DFT results

Compound & Space group & Case & Method & Atomic volume [Å³/atom] & lab value \\
\hline
Hf3Ir2Pt7 & #123 & - & DFT (r2SCAN) & 16 & - \\
Tl2AlF5·H2O & Cmcm & - & DFT (r2SCAN) & 14 & - \\
Sr2FeNbO6 & C2/m & - & DFT (r2SCAN) & 13 & - \\
arsenic & #146 & - & r²SCAN+rVV10 & 22 & As (R-3m): volume 21.53 Å³/atom (diffraction) \\
rock-salt SnTe & Fm-3m & - & DFT (r2SCAN) & 32 & volume 31.55 Å³/atom (diffraction) \\
LiCeIrSi2 & #129 & - & DFT (r2SCAN) & 18 & - \\
Zr5FeSn3 & #193 & - & DFT (r2SCAN) & 21 & - \\
GdPdBi & F-43m & - & DFT-PBE & 26 & - \\
RbInO2 & #166 & - & r²SCANh & 15 & - \\
BaCO3 & R3m & - & DFT-PBE & 16 & BaCO3 (Pnma): volume 15.19 Å³/atom (diffraction) \\
La2NiPt & Amm2 & - & DFT (r2SCAN) & 24 & - \\
NaYbLuF6 & #143 & - & DFT (r2SCAN) & 12 & - \\
CsRuO3 & #187 & - & r²SCAN+rVV10 & 17 & - \\
MnFeW2O8 & #13 & - & r²SCAN+U & 11 & - \\
Li2BaPb & #59 & - & DFT (r2SCAN) & 29 & - \\
MgNi2Ge & #225 & - & DFT (r2SCAN) & 12 & - \\
beta-chromic phosphate & #63 & - & DFT (r2SCAN) & 10 & CrPO4 (Imma): volume 11.74 Å³/atom (diffraction) \\
MgSn2Cl6 & #148 & - & r²SCAN+rVV10 & 27 & - \\
Pb5O4S & #11 & - & r²SCAN+rVV10 & 21 & - \\
SrCu2GeS4 & #40 & - & DFT-PBE & 21 & SrCu2GeS4 (P32): volume 20.81 Å³/atom (diffraction) \\
AgPdF6 & #2 & - & DFT-PBE & 15 & - \\
KPd2P2 & P4/mmm & no spin & r²SCAN+rVV10 & 17 & - \\
sodium lutetium sulfide & #166 & - & DFT (r2SCAN) & 22 & volume 21.69 Å³/atom (300 K, diffraction) \\
cubic rubidium fluosilicate & - & - & DFT-PBE & 18 & - \\